DFT results

- monoclinic In3AuSn [Cm], [010] axis strained uniaxially by -1%: DFT-PBE cell parameter a 6.687 Å, lattice constant b 3.679 Å, lattice constant c 10.99 Å, density 8.320 g/cm3, average nearest-neighbour interatomic distance 2.970 Å, minimum distance from In to its nearest neighbors 2.841 Å
- fcc cobalt metal: TPSS near-Fermi-level density of states (DOS, window half-width ≈ 0.2 eV) 1.055 states/eV per atom, mean Fermi velocity ⟨vF⟩ 4.084 10⁵ m/s, spin polarisation of the electronic states near the Fermi level -73.18 %, highest spin magnetic moment among all atomic sites 1.761 μB [experiment: Co (cubic close-packed (fcc), nanocrystalline, Fm-3m): ordered moment 1.8 μB (film, 21.6 nm, for Co, 300 K, SQUID magnetometry)]
- orthorhombic Pb3S2Se [Immm], [100] axis strained uniaxially by +1.5%: optB88-vdW strain energy 1.199 meV atom⁻¹, stress along the uniaxial loading direction (positive for tension) 0.891 GPa
- Sn3S5Se [P3m1], -2.25% biaxial strain in the (0001) plane: PBE+D3(BJ) cell parameter a 3.613 Å, lattice constant c 17.85 Å, density 4.900 g/cm3, average nearest-neighbour interatomic distance 2.579 Å, minimum distance from S to its nearest neighbors 2.567 Å, maximum distance from S to its first-shell neighbors 2.571 Å
- Hf2InC MAX phase [P63/mmc], +1.2% uniaxial strain along [1-100]: DFT-PBE average volume per atom 18 Å^3/atom
- Ga4Te2SeS, two-dimensional structure, biaxial in-plane strain ε = +1.2%: HSE06@PBE (remark: doubtful) electron affinity χ 3.7 eV
- trigonal NaLiSe2 [P3m1], in the NaLiS2 lattice: DFT-PBEsol average nearest-neighbour interatomic distance 2.575 Å, average distance from the Se site to its first coordination shell 2.433 Å
- trigonal titanium disulphide [P-3m1]: vdW-DF-cx softest optical mode frequency at q = 0 (negative if unstable) 152.0 1/cm
- rock-salt titanium(III) nitride [Fm-3m]: DFT-PBE second-order elastic constant C44 164.5 GPa, Hill-averaged Poisson ratio 0.226, longitudinal acoustic velocity (polycrystalline average) 9.919 km/s, aggregate shear-wave velocity VS 5.901 km/s, elastic-constant Debye temperature TD 915.9 K [experiment: C44 163 GPa (cubic), Poisson's ratio 0.25, longitudinal speed of sound 9.4 km/s (Brillouin scattering), transverse speed of sound 5.72 km/s (Brillouin scattering), Debye temperature 636 K (B1, calorimetric, computed per mole of metal atoms, not per mole of all atoms, low-temperature specific heat)]
- orthorhombic Ni4O5 [Cmcm]: LDA+U total magnetic moment per atom 0.7 μB per atom
- rhombohedral InAlO3 [R32]: DFT (LDA) average volume per atom 10 Å^3/atom
- orthorhombic IrCo4Al7 [Pmmm], -0.5% (001) biaxial strain: DFT-PBE cell parameter a 4.148 Å, lattice constant b 5.262 Å, lattice constant c 8.146 Å, density 5.761 g/cm3, average nearest-neighbour interatomic distance 2.422 Å, minimum distance from Co to its nearest neighbors 2.401 Å